Calculated properties

Formula & Symmetry & Case & Theory & Result & observed \\
\hline
rhombohedral Mg$_{6}$ZnO$_{7}$ & R$\bar{3}$m, rhombohedral & - & GGA-PBE & cell length a 3.014 angstrom; c-axis lattice parameter 51.63 angstrom & - \\
marcasite-type OsP$_{2}$ & Pnnm, orthorhombic & - & r²SCAN & cell length a 5.099 angstrom; unit-cell edge length b 5.911 angstrom; c-axis lattice parameter 2.945 angstrom & a = 5.101, b = 5.902, c = 2.918 Å (diffraction, on the paper's own axes) \\
orthorhombic BiPO$_{4}$ & Cmcm, orthorhombic & - & r²SCAN & cell length a 6.993 angstrom; unit-cell edge length b 6.385 angstrom; c-axis lattice parameter 7.184 angstrom; density 6.293 g cm⁻³; avg. NN distance r$_{NN}$ 1.681 angstrom; shortest interatomic distance 1.531 angstrom & BiPO4 (P21/m): density = 6.323 g/cm³ \\
orthorhombic ordered Ta$_{0.5}$Nb$_{0.5}$N & Pmm2, orthorhombic & carbon replacing nitrogen (next to 2 Nb and 4 Ta), doped with 25% carbon & GGA-PBEsol & cell length a 2.854 angstrom; unit-cell edge length b 2.955 angstrom; c-axis lattice parameter 5.116 angstrom; average distance from the dopant site to its 6 nearest neighbors 2.223 angstrom; lattice volume change on a per-atom basis 1.248 % & - \\
hcp Cd & - & - & GGA-PBE & cell length a 3.020 angstrom; c-axis lattice parameter 5.684 angstrom; density 8.316 g cm⁻³; avg. NN distance r$_{NN}$ 3.020 angstrom; shortest interatomic distance 3.020 angstrom & a = 2.98 Å, density = 8.7 g/cm³ (hcp) \\
cubic IrSn$_{2}$ & Fm$\bar{3}$m, cubic & - & GGA-PBEsol & cell length a 6.346 angstrom; density 11.16 g cm⁻³; avg. NN distance r$_{NN}$ 2.748 angstrom; shortest interatomic distance 2.748 angstrom & a = 6.338 Å (fluorite type) \\
wurtzite CdSe & P6$_{3}$mc, hexagonal & - & GGA-PBEsol & cell length a 4.296 angstrom; c-axis lattice parameter 7.013 angstrom; density 5.672 g cm⁻³; avg. NN distance r$_{NN}$ 2.629 angstrom; shortest interatomic distance 2.629 angstrom & a = 4.3, c = 7.002 Å (wurtzite), density = 5.74 g/cm³ (300 K) \\
Mg2SnCdSe4 & P4/mmm & Ga substituting for Cd, 1 in 4 & GGA-PBEsol & cell length a 3.996 angstrom; c-axis lattice parameter 11.24 angstrom; average distance from the dopant site to its 6 nearest neighbors 2.770 angstrom; lattice volume change on a per-atom basis -0.646 % & - \\
orthorhombic CoNi$_{3}$Si$_{2}$ & Pmc2$_{1}$, orthorhombic & arsenic replacing silicon (next to 4 Co and 6 Ni), 1 in every 8 substituted & r²SCAN & cell length a 3.649 angstrom; unit-cell edge length b 7.001 angstrom; c-axis lattice parameter 5.056 angstrom; average distance from the dopant site to its 10 nearest neighbors 2.429 angstrom; lattice volume change on a per-atom basis 1.675 % & - \\
AuBe5-type ZrNi5 & F-43m & - & GGA-PBE & cell length a 6.706 angstrom & a = 6.708 Å (powder, X-ray diffraction) \\
ThNiIn & P-62m & Pt substituting for Ni (next to 3 In and 6 Th), 16.7% Pt & r²SCAN & cell length a 7.394 angstrom; c-axis lattice parameter 4.139 angstrom; average distance from the dopant site to its 9 nearest neighbors 3.009 angstrom; lattice volume change on a per-atom basis 1.645 % & - \\
hexagonal ordered Ti$_{2}$In$_{0.5}$Al$_{0.5}$C & P$\bar{6}$m2, hexagonal & sulfur replacing carbon, 1 in every 8 substituted & GGA-PBEsol & cell length a 3.106 angstrom; c-axis lattice parameter 13.81 angstrom; average distance from the dopant site to its 6 nearest neighbors 2.260 angstrom; lattice volume change on a per-atom basis 2.056 % & - \\
TaGe$_{2}$ & - & (0001) slab, film thickness ~11 Å & GGA-PBEsol & cell length a 4.944 angstrom; unit-cell edge length b 8.563 angstrom; avg. NN distance r$_{NN}$ 2.605 angstrom; thickness excluding van der Waals radii 9.375 angstrom & - \\
orthorhombic Co$_{3}$NiSi$_{8}$ & Pmmm, orthorhombic & - & GGA-PBE & cell length a 3.785 angstrom; unit-cell edge length b 5.380 angstrom; c-axis lattice parameter 7.601 angstrom & - \\
ThCr2Si2-type BaRh$_{2}$As$_{2}$ & - & - & r²SCAN & cell length a 4.053 angstrom; c-axis lattice parameter 13.04 angstrom; density 7.648 g cm⁻³; avg. NN distance r$_{NN}$ 2.644 angstrom; shortest interatomic distance 2.447 angstrom & a = 4.053, c = 12.77 Å (tetragonal ThCr2Si2 type, single crystal X-ray diffraction) \\
VReS4 & P-6m2 & antimony-on-sulfur substitution (Sb_{S}) (next to 3 Re), 25% Sb & PBE+D3(BJ) & cell length a 3.160 angstrom; c-axis lattice parameter 12.28 angstrom; average distance from the dopant site to its 3 nearest neighbors 2.791 angstrom; lattice volume change on a per-atom basis 9.456 % & - \\
InAs & I-4m2 & under -1.5% of biaxial strain in the (001) plane & GGA-PBEsol & cell length a 4.243 angstrom; c-axis lattice parameter 6.186 angstrom & - \\
rhombohedral ScAlO$_{3}$ & R32, rhombohedral & magnesium replacing aluminum, doped with 12.5% magnesium & GGA-PBEsol & cell length a 5.093 angstrom; c-axis lattice parameter 13.60 angstrom; average distance from the dopant site to its 6 nearest neighbors 2.091 angstrom; lattice volume change on a per-atom basis 1.232 % & - \\
zinc-blende CdS & F-43m & - & GGA-PBEsol & cell length a 5.820 angstrom; density 4.868 g cm⁻³; avg. NN distance r$_{NN}$ 2.520 angstrom; average distance between S and its 4 nearest neighbours 2.520 angstrom & a = 5.82 Å (cubic, X-ray diffraction), density = 4.82 g/cm³ (cubic) \\
trigonal ordered Zr$_{0.5}$Ti$_{0.5}$SSe & P3m1, trigonal & iodine replacing selenium (next to 3 Zr), (0001)-oriented, in-plane biaxial strain of -3%, 1 of 8 sites doped & PBE+D3(BJ) & cell length a 3.456 angstrom; c-axis lattice parameter 12.00 angstrom; average distance from the dopant site to its 3 nearest neighbors 2.897 angstrom; lattice volume change on a per-atom basis 1.999 % & - \\
orthorhombic Ga$_{3}$P$_{2}$As & Cmc2$_{1}$, orthorhombic & zinc replacing gallium (site 2 of 3), doped with 8.33% zinc & GGA-PBEsol & cell length a 3.858 angstrom; unit-cell edge length b 20.18 angstrom; c-axis lattice parameter 6.411 angstrom; average distance from the dopant site to its 4 nearest neighbors 2.370 angstrom; lattice volume change on a per-atom basis -0.458 % & - \\
cubic Ni$_{3}$Zn & Pm$\bar{3}$m, cubic & - & GGA-PBEsol & cell length a 3.523 angstrom & - \\
α-WO$_{3}$ & P4/nmm, tetragonal & - & GGA-PBE & cell length a 5.346 angstrom; c-axis lattice parameter 4.004 angstrom & a = 5.25, c = 3.915 Å (tetragonal, above 700 °C) \\
orthorhombic IrPtSi$_{2}$ & Pmc2$_{1}$, orthorhombic & - & GGA-PBEsol & cell length a 3.544 angstrom; unit-cell edge length b 6.020 angstrom; c-axis lattice parameter 5.437 angstrom; density 12.70 g cm⁻³; avg. NN distance r$_{NN}$ 2.408 angstrom; shortest interatomic distance 2.398 angstrom & - \\
hexagonal ordered W$_{0.5}$Mo$_{0.5}$Se$_{2}$ & P$\bar{6}$m2, hexagonal & phosphorus replacing selenium (next to 3 W), 1 in every 16 substituted & PBE+D3(BJ) & cell length a 3.280 angstrom; c-axis lattice parameter 12.53 angstrom; average distance from the dopant site to its 3 nearest neighbors 2.413 angstrom; lattice volume change on a per-atom basis -1.407 % & - \\
Hg3Te2Br2 & I213 & Sb substituting for Te, 1 in 8 & GGA-PBEsol & cell length a 9.681 angstrom; average distance from the dopant site to its 3 nearest neighbors 2.691 angstrom; lattice volume change on a per-atom basis 1.950 % & - \\
B2 CsH & - & - & GGA-PBE & cell length a 3.848 angstrom; density 3.902 g cm⁻³; avg. NN distance r$_{NN}$ 3.333 angstrom; shortest interatomic distance 3.333 angstrom & a = 3.82 Å (powder, 100 K); CsH (B1, Fm-3m): density = 3.4 g/cm³ \\
tetragonal ZrTaC$_{2}$ & P4/mmm, tetragonal & - & GGA-PBE & cell length a 3.247 angstrom; c-axis lattice parameter 4.565 angstrom; density 10.22 g cm⁻³; avg. NN distance r$_{NN}$ 2.282 angstrom; shortest interatomic distance 2.282 angstrom & - \\
trigonal Ti$_{2}$NbAlC$_{2}$ & P3m1, trigonal & molybdenum replacing niobium (6-fold site), 1 in every 8 substituted & GGA-PBE & cell length a 3.104 angstrom; c-axis lattice parameter 18.68 angstrom; average distance from the dopant site to its 6 nearest neighbors 2.229 angstrom; lattice volume change on a per-atom basis -0.445 % & - \\
tetragonal CdF$_{2}$ & I4/mmm, tetragonal & oxygen replacing fluorine, 6.25% O doping, -1.2% biaxial strain in the (001) plane & GGA-PBEsol & cell length a 3.761 angstrom; average distance from the dopant site to its 4 nearest neighbors 2.294 angstrom; lattice volume change on a per-atom basis 0.220 % & - \\
rhombohedral Pt$_{3}$CuAl$_{4}$ & R3, rhombohedral & cobalt replacing copper, 1 in every 4 substituted & GGA-PBEsol & cell length a 6.827 angstrom; c-axis lattice parameter 8.372 angstrom; average distance from the dopant site to its 7 nearest neighbors 2.502 angstrom; lattice volume change on a per-atom basis -0.711 % & - \\
trigonal Ti$_{2}$ZrS$_{6}$ & P$\bar{3}$m1, trigonal & - & r2SCAN+D3(BJ) & cell length a 3.502 angstrom; c-axis lattice parameter 17.17 angstrom & - \\